Computed values

Compound & Space group & Method & Remark & Result & measured \\
\hline
monoclinic YGa$_2$AlN$_4$ & Pm & PET-MAD-S 1.6+D3(BJ) (machine-learned potential) & - & Voigt–Reuss–Hill shear modulus 64.47 GPa; Young's modulus (Voigt–Reuss–Hill average) 170.7 GPa; highest Γ-point phonon frequency of the simulation cell 777.3 cm-1 & - \\
monoclinic Fe$_6$Co$_4$NiPt & C2/m & EAM (force field) & doubtful: it relaxed to a cell whose proportions differ from the given one's by over 8% & Voigt–Reuss–Hill shear modulus 70.02 GPa; Young's modulus (Voigt–Reuss–Hill average) 188.0 GPa; highest Γ-point phonon frequency of the simulation cell 321.1 cm-1 & - \\
rhombohedral scandium aluminate & R3c & MACE-MPA-0 (machine-learned potential) & - & Voigt–Reuss–Hill shear modulus 102.8 GPa; Young's modulus (Voigt–Reuss–Hill average) 259.0 GPa; second-order elastic constant C$_{11}$ 367.7 GPa; second-order elastic constant C$_{12}$ 159.9 GPa; second-order elastic constant C$_{13}$ 91.53 GPa; second-order elastic constant C$_{33}$ 249.0 GPa & ScAlO3 (perovskite, Pnma): shear modulus = 140 GPa (isotropic aggregate) \\
trigonal ordered HgS$_{0.5}$Se$_{0.5}$ & P3m1 & PET-OMAD-S (machine-learned potential) & - & Voigt–Reuss–Hill shear modulus 13.66 GPa; Young's modulus (Voigt–Reuss–Hill average) 37.76 GPa; second-order elastic constant C$_{11}$ 71.87 GPa; second-order elastic constant C$_{12}$ 47.49 GPa; second-order elastic constant C$_{13}$ 39.45 GPa; second-order elastic constant C$_{33}$ 85.41 GPa & - \\
orthorhombic Y$_3$NbO$_7$ & Cmcm & SevenNet-0 (machine-learned potential) & - & Voigt–Reuss–Hill shear modulus 69.71 GPa; Young's modulus (Voigt–Reuss–Hill average) 178.1 GPa; highest Γ-point phonon frequency of the simulation cell 846.8 cm-1 & Y3NbO7 (Fm-3m): Young's modulus = 236 GPa \\
monoclinic PtPd$_2$NiSiGe$_3$ & Pm & PET-OMat-S (machine-learned potential) & - & Voigt–Reuss–Hill shear modulus 47.11 GPa; Young's modulus (Voigt–Reuss–Hill average) 126.2 GPa; highest Γ-point phonon frequency of the simulation cell 379.9 cm-1; formation energy referenced to the Pm phases of PtPd$_2$NiGe$_4$ and PtPd$_2$NiSi$_4$ 6.322 meV/atom & - \\
MgCdZn3Se5 & Imm2 & PET-OMat-S (machine-learned potential) & - & Voigt–Reuss–Hill shear modulus 21.84 GPa; Young's modulus (Voigt–Reuss–Hill average) 57.28 GPa; Poisson's ratio ν$_H$ in the Hill approximation 0.311; polycrystalline longitudinal elastic wave velocity v$_l$ 4.100 km s⁻¹; v$_t$ (polycrystal) 2.145 km s⁻¹; elastic-constant Debye temperature T$_D$ 242.8 K & - \\
monoclinic AgAl$_5$ & C2/m & EAM (force field) & - & Voigt–Reuss–Hill shear modulus 27.21 GPa; Young's modulus (Voigt–Reuss–Hill average) 74.21 GPa; Poisson's ratio ν$_H$ in the Hill approximation 0.364; polycrystalline longitudinal elastic wave velocity v$_l$ 5.611 km s⁻¹; v$_t$ (polycrystal) 2.596 km s⁻¹; elastic-constant Debye temperature T$_D$ 341.0 K & - \\
cubic ordered Mg$_{0.25}$Cd$_{0.75}$O & Pm$\bar{3}$m & PBE+D3(BJ) & doubtful & Voigt–Reuss–Hill shear modulus 64.08 GPa; Young's modulus (Voigt–Reuss–Hill average) 166.9 GPa; Poisson's ratio ν$_H$ in the Hill approximation 0.302; polycrystalline longitudinal elastic wave velocity v$_l$ 5.680 km s⁻¹; v$_t$ (polycrystal) 3.026 km s⁻¹; elastic-constant Debye temperature T$_D$ 432.3 K & - \\
cubic ordered LiZnAs$_{0.75}$P$_{0.25}$ & P$\bar{4}$3m & PET-OMat-S (machine-learned potential) & - & Voigt–Reuss–Hill shear modulus 49.78 GPa; Young's modulus (Voigt–Reuss–Hill average) 118.9 GPa; highest Γ-point phonon frequency of the simulation cell 372.6 cm-1; formation energy referenced to the F$\bar{4}$3m phases of LiZnP and LiZnAs 3.432 meV/atom; Poisson's ratio ν$_H$ in the Hill approximation 0.194; polycrystalline longitudinal elastic wave velocity v$_l$ 5.473 km s⁻¹ & - \\
rocksalt tin monotelluride & - & PET-MAD-S 1.6 (machine-learned potential) & - & Voigt–Reuss–Hill shear modulus 20.09 GPa; Young's modulus (Voigt–Reuss–Hill average) 51.22 GPa; second-order elastic constant C$_{11}$ 100.3 GPa; second-order elastic constant C$_{12}$ 6.71 GPa; second-order elastic constant C$_{44}$ 10.46 GPa; Poisson's ratio ν$_H$ in the Hill approximation 0.275 & shear modulus = 20.8 GPa (isotropic average of measured elastic constants), Young's modulus = 51.2 GPa (ultrasonic pulse echo), C11 = 109.3 GPa (298 K), C12 = 2.1 GPa (cubic, 293 K), C44 = 11.72 GPa (298 K), Poisson's ratio = 0.267 (isotropic average of measured elastic constants) \\
monoclinic Sn$_2$HfGeN$_4$ & Cm & PBEsol & - & Voigt–Reuss–Hill shear modulus 49.91 GPa; Young's modulus (Voigt–Reuss–Hill average) 127.4 GPa; Poisson's ratio ν$_H$ in the Hill approximation 0.277 & - \\